Calculated properties

We ran DFT (LDA) on NbP2 [C2/m] (remark: doubtful: it includes the strain energy of another functional's geometry) and found that its enthalpy of formation is -0.78 eV atom⁻¹.
We ran DFT-r2SCAN on GaSc2 [I4/mmm] and found that its enthalpy of formation is -0.46 eV atom⁻¹.
When AlCd2In3Y6 [I4mm] is calculated with r2SCAN-L (remark: doubtful: it includes the strain energy of another functional's geometry), the enthalpy of formation is -0.46 eV atom⁻¹.
We ran DFT-r2SCAN on AgAl5Ti2 [Amm2] and found that its enthalpy of formation is -0.31 eV atom⁻¹.
When Ga4HfSb4Ti3 [I4mm] is calculated with OFR2, the enthalpy of formation is -0.34 eV atom⁻¹.
We ran DFT-HSE06 on As2Bi2Pd4Zr3 [I-42m] and found that its enthalpy of formation is -0.79 eV atom⁻¹.
We ran DFT-HSE06 on Cd2BeSSe2 [P3m1] and found that its enthalpy of formation is -0.74 eV atom⁻¹.
When Sr2ScAlO6 [Fm-3m] is calculated with rSCAN (remark: doubtful: it includes the strain energy of another functional's geometry), the enthalpy of formation is -3.01 eV atom⁻¹.
We ran optB88-vdW on Pb3Se2Sn2Te3 [R3m] (remark: doubtful: it includes the strain energy of another functional's geometry) and found that its enthalpy of formation is -0.44 eV atom⁻¹.
When RhTeY [F-43m] is calculated with TM, the enthalpy of formation is -1.11 eV atom⁻¹.
We ran r2SCAN+D3(BJ)-ATM on NaPPdS4 [I4/mcm] and found that its enthalpy of formation is -0.73 eV atom⁻¹.
When AlI3Na2 [Immm] is calculated with WC, the enthalpy of formation is -0.97 eV atom⁻¹.
When Cd2F6Sr [P-31m] is calculated with WC, the enthalpy of formation is -2.82 eV atom⁻¹.
We ran AM05 on Nb2Rh [I4/mcm] (remark: doubtful: it includes the strain energy of another functional's geometry) and found that its enthalpy of formation is -0.25 eV atom⁻¹.
When Se2Zr3 [I4/mmm] is calculated with r2SCAN+rVV10, the enthalpy of formation is -1.24 eV atom⁻¹.
We ran TPSS on ordered Ca0.8Sr0.2O [I4/m] (remark: doubtful: it includes the strain energy of another functional's geometry) and found that its enthalpy of formation is -2.95 eV atom⁻¹.
When Ti2Cr [Cmcm] is calculated with DFT-PBEsol, the enthalpy of formation is 0.05 eV atom⁻¹.
When MoPt2Se4Te2 [P-3m1] is calculated with DFT-r2SCAN (remark: doubtful: it includes the strain energy of another functional's geometry), the enthalpy of formation is -0.41 eV atom⁻¹.
When Al2Ru7 [P-3m1] is calculated with DFT-HSE06 (remark: doubtful), the enthalpy of formation is -0.15 eV atom⁻¹.
When ordered ZnSe0.75Te0.25 [Cm] is calculated with DFT-HSE06, the enthalpy of formation is -0.79 eV atom⁻¹.
We ran DFT (LDA) on Ca2LuS3 [P-3m1] and found that its enthalpy of formation is -2.27 eV atom⁻¹.
We ran DFT-PBEsol on CuP2Si [I-42d] and found that its enthalpy of formation is -0.14 eV atom⁻¹.
We ran DFT-PBEsol on MnNi2Al [Fm-3m] and found that its enthalpy of formation is -0.38 eV atom⁻¹. When MnNi2Al (alloy, Pm-3m) is measured, the formation enthalpy is -128 kJ/mol (high-temperature direct reaction calorimetry).
When CdHgTe2 [Pmc21] is calculated with DFT-r2SCAN, the enthalpy of formation is -0.37 eV atom⁻¹.